Simulation summary

zincblende cadmium(II) telluride (F-43m, no. 216), strained +3% in shear between [001] and [110] by r²SCAN => lowest optical-branch frequency at the BZ center (negative for an imaginary mode) 135.1 1/cm
Ba<sub>3</sub>OTe<sub>2</sub> (P-3m1, no. 164) by PBEsol => conduction-band effective mass 0.38 m0
NiCuSb<sub>2</sub> (P-3m1, no. 164), (11-20) biaxial strain, ε = +1% by r²SCAN => unit-cell edge length a 4.086 Å, c-axis length 5.156 Å, ρ 8.227 g/cm3, average nearest-neighbour interatomic distance 2.597 Å, minimum first-shell coordination distance d<sub>min</sub> of Sb 2.615 Å, distance from antimony to the furthest atom in its first coordination sphere 2.749 Å [measured: unstrained NiCuSb2 (P-3m1): a = 4.051, c = 5.138 Å (diffraction)]
LaAuSO2 (P21) by r²SCAN => average high-frequency dielectric constant 5.570, static refractive index n(0) averaged over directions 2.360
PtPdAg<sub>4</sub> (Pmmm, no. 47) by vdW-DF3-opt1 => density of states N(E) averaged over approximately E<sub>F</sub> ± 0.2 eV 0.304 states/eV per atom
potassium sulfhydrate (I4/m, no. 87) by HSE06 => calculated minimum vertical band gap 4.374 eV
MgInAlSe<sub>4</sub> (I-4, no. 82), (110) biaxial strain, ε = +0.5% by PBEsol => volume 26.9 Å3/atom
SrAg<sub>2</sub>Al<sub>2</sub> (I4/mmm, no. 139) by WC => lowest optical-branch frequency at the BZ center (negative for an imaginary mode) 37.39 1/cm
OsPdP (F-43m) by PBEsol => calculated VBM–CBM gap 0.00 eV
BaCu<sub>2</sub>GeSe<sub>4</sub> (I222, no. 23), (001) biaxial strain, ε = +1.5% by rev-vdW-DF2 => volume 26.9 Å3/atom
LaHg<sub>3</sub>Al (I4mm, no. 107), +1% (001) biaxial strain, out-of-plane dimension fixed by r²SCAN => average nearest-neighbour interatomic distance 2.793 Å, minimum first-shell coordination distance d<sub>min</sub> of La 3.509 Å, distance from lanthanum to the furthest atom in its first coordination sphere 3.752 Å
TiCu<sub>2</sub>Ge (P4/mmm, no. 123) by r2SCAN+rVV10 => volume 13.5 Å3/atom
Li<sub>2</sub>ZnScInSe<sub>4</sub>S (Cm, no. 8) by PET-OMat-S+D3(BJ) (machine-learned potential) => shear modulus (VRH average) 12.77 GPa, Hill Young's modulus E<sub>H</sub> 34.71 GPa, Γ-point frequency of the computational cell's topmost phonon branch 394.5 1/cm, E<sub>mix</sub> (ref. Li<sub>2</sub>ZnIn<sub>2</sub>Se<sub>4</sub>S and Li<sub>2</sub>ZnSc<sub>2</sub>Se<sub>4</sub>S, both Cm) -8.348 meV per atom, Poisson's ratio (Voigt–Reuss–Hill average) 0.358, speed of sound (longitudinal, polycrystalline) 3.785 km/s
Ag<sub>2</sub>ZnAsS<sub>4</sub> (I-42m, no. 121) by PET-OMAD-S (machine-learned potential) => shear modulus (VRH average) 6.81 GPa, Hill Young's modulus E<sub>H</sub> 19.74 GPa, second-order elastic constant C<sub>11</sub> 75.20 GPa, second-order elastic constant C<sub>12</sub> 58.20 GPa, second-order elastic constant C<sub>13</sub> 60.66 GPa, second-order elastic constant C<sub>33</sub> 87.51 GPa
Y<sub>2</sub>PBi (P4/nmm, no. 129) by PBEsol (remark: without LO-TO splitting) => highest-frequency Γ mode without LO–TO splitting 343 1/cm
Ga4PN3 (Cm) by r²SCAN => shear modulus (VRH average) 85.13 GPa, Hill Young's modulus E<sub>H</sub> 214.3 GPa, Γ-point frequency of the computational cell's topmost phonon branch 603.3 1/cm, E<sub>mix</sub> (ref. GaN and GaP, both P63mc) 228.9 meV per atom, Poisson's ratio (Voigt–Reuss–Hill average) 0.259, Vickers hardness H<sub>V</sub> from an empirical formula 12.86 GPa
MgHg3O4 (Cmcm) by DD-RSH-CAM => calculated VBM–CBM gap 1.88 eV
V<sub>2</sub>Ga (I4/mmm, no. 139) by HSE06 (remark: without LO-TO splitting) => highest-frequency Γ mode without LO–TO splitting 306 1/cm
K2YInO4 (P2/m) by PBEsol => θ<sub>D</sub> from elastic constants 436.7 K
Cd<sub>7</sub>Sn<sub>3</sub> (C2/m, no. 12) by AM05 => density of states N(E) averaged over approximately E<sub>F</sub> ± 0.2 eV 0.365 states/eV per atom
KNaTeBr<sub>2</sub>Cl<sub>4</sub> (C2, no. 5) by HSE06 (remark: doubtful: it includes the strain energy of another functional's geometry) => E<sub>mix</sub> (ref. KNaTeBr<sub>6</sub> and KNaTeCl<sub>6</sub>, both P312) -0.209 meV per atom
BaSrSn<sub>2</sub>Se<sub>4</sub> (P2/m, no. 10) by r²SCAN => E<sub>form</sub> -1.33 eV per atom
TiMo<sub>3</sub>Se<sub>2</sub>Te<sub>6</sub> (P3m1, no. 156), [1-100] axis strained uniaxially by +1% by LDA => density of states N(E) averaged over approximately E<sub>F</sub> ± 0.4 eV 0.310 states/eV per atom
Cd2HgZnSe3S (Pmm2), -1.2% biaxial strain in the (001) plane by HSE06 => lowest optical-branch frequency at the BZ center (negative for an imaginary mode) 27.10 1/cm
KZrNO5 (C2/c) by LDA => calculated VBM–CBM gap 2.71 eV
NiCu (Pmmn, no. 59) by HISS => calculated VBM–CBM gap 0.00 eV
AuAg<sub>2</sub> (C2/m, no. 12), (001) biaxial strain, ε = -0.75% by CHGNet 0.3.0 (machine-learned potential) => volume 17.9 Å3/atom
Pd<sub>4</sub>SnBi (F-43m, no. 216) by HISS => volume 18.3 Å3/atom
Sc<sub>6</sub>As<sub>2</sub>PSe<sub>3</sub> (C2/m, no. 12) by r²SCAN => E<sub>form</sub> -1.79 eV per atom
AgInSeTe (R3m, no. 160) by r²SCAN => E<sub>form</sub> -0.39 eV per atom
RuIrGe<sub>2</sub> (Pmc2<sub>1</sub>, no. 26) by r²SCAN => E<sub>form</sub> -0.28 eV per atom
Nb<sub>2</sub>W<sub>2</sub>TiC<sub>5</sub> (P3m1, no. 156) by HSE06 (remark: doubtful: it includes the strain energy of another functional's geometry) => E<sub>form</sub> -0.21 eV per atom